Simulation summary

* orthorhombic Ag2ZnSnS4 in Pmn21, #31: r2SCAN+rVV10 bulk modulus 64 GPa
* Nb3ON3 in I-43m: r2SCAN magnetic moment 0.00 μB/atom
* orthorhombic MgZnO2 in Cmmm, #65: HSE06 theoretical band gap 3.77 eV [measured: Mg0.5Zn0.5O (alloy): band gap 4.5 eV (film)]
* hexagonal Sr3Mg6Sn2Si3 in P63/m, #176: r2SCAN magnetic moment 0.00 μB/atom
* Cs2SrSnO3 in P21/m: r2SCAN shear modulus 14 GPa, Young's modulus 37 GPa
* tetragonal ZnSiAs2 in P-4m2, #115: HSE06 formation energy -0.22 eV/atom [measured: ZnSiAs2 (I-42d): formation enthalpy -92.9 kJ/mol]
* Zn3Al5SiSb3Te4 in Pm: r2SCAN+rVV10 shear modulus 29 GPa, Young's modulus 75 GPa
* tetragonal Sc4BC4 in I4/mmm, #139: r2SCAN volume 12.5 Å³/atom
* CaTi2O2N2 in R-3m: rev-vdW-DF2 density 3.76 g/cm³, energy above competing phases 62 meV/atom
* triclinic Mg2TiTaO6 in P1, #1: a learned potential, quasi-harmonic to first order, on a structure that the potential relaxed and DFT didn't mean linear thermal expansion at 300 K by a learned potential 6.5 10⁻⁶/K, mean linear thermal expansion from 300 to 1000 K by a learned potential 8.1 10⁻⁶/K, mean Grüneisen parameter at 300 K by a learned potential 1.12, thermal pressure coefficient at 300 K by a learned potential 3.19 MPa/K
* AgNbO3 in Pbcm: r2SCAN theoretical least direct gap 2.12 eV [measured: band gap 2.8 eV (polycrystal, UV-vis absorption)]
* orthorhombic YRhGe in Pnma, #62: r2SCAN spin polarisation of the current, negative for the minority spin 0.00 %, lowest plasma frequency of any direction 2.58 eV, highest plasma frequency of any direction 3.50 eV, resistivity times mean free path 22.9 10⁻¹⁶ Ω m², resistivity times mean free path, along the best axis 16.8 10⁻¹⁶ Ω m², resistivity times mean free path, along the worst axis 29.3 10⁻¹⁶ Ω m²
* orthorhombic NaAlSb4(001) in Pnma, #62: r2SCAN+rVV10 ionization potential 4.45 eV
* Gd3Mg2AlSi2O12 in I41/acd: r2SCAN density 5.82 g/cm³, energy above competing phases -11 meV/atom, cohesive energy 6.54 eV/atom
* orthorhombic TaNbMoSi6 in C222, #21: r2SCAN formation energy -0.46 eV/atom
* Zr2TiO6 in P42/mnm: HSE06 theoretical least direct gap 4.32 eV, theoretical band gap with spin-orbit coupling 4.24 eV, density 5.06 g/cm³, energy above competing phases 65 meV/atom
* monoclinic Rb3Ag2GaS4 in P21/c, #14: r2SCAN+rVV10 Debye mean of the sound speeds 1.66 km/s, highest sound speed in any direction 3.48 km/s, lowest sound speed in any direction 1.14 km/s, acoustic impedance of a polycrystal 11.3 MRayl, least lattice thermal conductivity at 300 K by Cahill's model 0.34 W/(m K)
* cubic perovskite CsCdBr3 in Pm-3m, #221, temperature: 600, doping: 21: r2SCAN ratio of the best axis's peak power factor with electrons at 600 K to the worst axis's at that doping 1.0, complexity factor with 10²¹ holes per cm³ at 600 K 3.6, ratio of the best axis's peak power factor with holes at 600 K to the worst axis's at that doping 1.0
* monoclinic Y3Ge7 in C2/m, #12: r2SCAN magnetic moment 0.00 μB/atom
* BeScAlTiO6 in P21/c: r2SCAN bulk modulus 207 GPa
* NaTiWCo2As3 in P3m1: HSE06 theoretical band gap 1.01 eV
* Ga8Bi3Sb5 in P1: r2SCAN+rVV10 bulk modulus 51 GPa
* GeSb4Te6I2 in C2221: r2SCAN shear modulus 14 GPa, Young's modulus 34 GPa
* orthorhombic Al4As2S3 in Pna21, #33: r2SCAN+rVV10 bulk modulus 46 GPa